First-principles data

When orthorhombic MgNiPd14 (No. 38) is calculated with r²SCAN, the average volume per atom is 15 Å³/atom.
When tetragonal TaPt6Ag (No. 123) is calculated with r²SCAN, the average volume per atom is 16 Å³/atom.
When trigonal SnSbAs (No. 156) is calculated with r2SCAN+rVV10, the average volume per atom is 25 Å³/atom.
We ran r²SCAN on Rh5Pt7 (P-1) and found that its average volume per atom is 15 Å³/atom.
We ran r2SCAN+rVV10 on cubic Ba4As2S (No. 227) and found that its average volume per atom is 44 Å³/atom.
We ran r²SCAN on orthorhombic MnCu4Au3 (No. 51) and found that its average volume per atom is 14 Å³/atom.
When tetragonal LaNiIn3 (No. 107) is calculated with r²SCAN, the average volume per atom is 24 Å³/atom.
When tetragonal ordered RuGe0.2Si0.8 (No. 123) is calculated with r²SCAN, the average volume per atom is 13 Å³/atom.
We ran r²SCAN on monoclinic SrSiN2 (No. 15) and found that its average volume per atom is 13 Å³/atom. Experimentally, SrSiN2 (P21/c) has a volume of 13.71 Å³/atom (150 K, diffraction).
When triclinic C18H28CoN6O12 (No. 2) is calculated with r2SCAN+rVV10, the average volume per atom is 9 Å³/atom.
When monoclinic CoPdO4 (No. 14) is calculated with r2SCAN+U, the average volume per atom is 9 Å³/atom.
When Ag4SF (P-1) is calculated with r²SCAN, the average volume per atom is 17 Å³/atom.
We ran r²SCAN on hexagonal Mg3PdAl3Ge2 (No. 189) and found that its average volume per atom is 18 Å³/atom.
We ran r²SCAN on Zr4PtCu (P4/mmm) and found that its average volume per atom is 20 Å³/atom.
When triclinic C10H9I3N2 (No. 2) is calculated with r2SCAN+rVV10, the average volume per atom is 14 Å³/atom. Experimentally, it has a volume of 14.05 Å³/atom (100 K, diffraction).
We ran r2SCAN+rVV10 on triclinic C14H10Br3N5O4 (No. 2) and found that its average volume per atom is 12 Å³/atom.
When Sr2MgPaS5 (Cmc21) is calculated with r²SCAN, the average volume per atom is 25 Å³/atom.
We ran r²SCAN on orthorhombic Ga3Sn (No. 63) and found that its average volume per atom is 21 Å³/atom.
When Cu6Ag (Immm) is calculated with r²SCAN, the average volume per atom is 12 Å³/atom.
We ran r²SCAN on orthorhombic RbCaGaF6 (No. 74) and found that its average volume per atom is 15 Å³/atom.
When hexagonal WCo3 (No. 187) is calculated with r²SCAN, the average volume per atom is 12 Å³/atom. Experiment gives WCo3 (P63/mmc) a volume of 11.69 Å³/atom (diffraction).
When rhombohedral Fe3S8 (No. 148) is calculated with r²SCAN, the average volume per atom is 15 Å³/atom.
When monoclinic ordered BaSn0.5Ge0.5 (No. 11) is calculated with r²SCAN, the average volume per atom is 37 Å³/atom.
When Pb13O10Br6 (C2/c) is calculated with r²SCAN, the average volume per atom is 25 Å³/atom.
When tetragonal Sr2CuAg3Sn4 (No. 115) is calculated with r²SCAN, the average volume per atom is 25 Å³/atom.
We ran r²SCAN on cubic NbFeIrZn (No. 216) and found that its average volume per atom is 14 Å³/atom.
When orthorhombic Y4GaSnN (No. 63) is calculated with r²SCAN, the average volume per atom is 24 Å³/atom.
We ran r2SCAN+U+rVV10 on monoclinic Fe2VCl8 (No. 12) and found that its average volume per atom is 25 Å³/atom.
When Hf(HPO3)2 (P-3m1) is calculated with r2SCAN+rVV10, the average volume per atom is 12 Å³/atom.
We ran r²SCAN on tetragonal YNpGe2O8 (No. 119) and found that its average volume per atom is 13 Å³/atom.
When monoclinic CdHCl3 (No. 11) is calculated with r2SCAN+rVV10, the average volume per atom is 22 Å³/atom.
When monoclinic RbPbPaO5 (No. 15) is calculated with r²SCAN, the average volume per atom is 19 Å³/atom.